{"formula": "ordered Ti2Ga0.5Al2.5", "sg": "No. 83", "xc": "DFT-r2SCAN", "formation energy from the elements [eV per atom]": -0.47}
{"formula": "Ti5MoN6", "sg": "C2/m", "xc": "DFT-r2SCAN", "formation energy from the elements [eV per atom]": -1.68}
{"formula": "L12 ScAl3", "sg": "Pm-3m", "measured": "formation enthalpy -174 kJ/mol (L12 ordered cubic, 300 K)", "xc": "DFT-r2SCAN", "formation energy from the elements [eV per atom]": -0.48}
{"formula": "chalcopyrite-type CuPN2", "xc": "DFT-r2SCAN", "formation energy from the elements [eV per atom]": -0.27}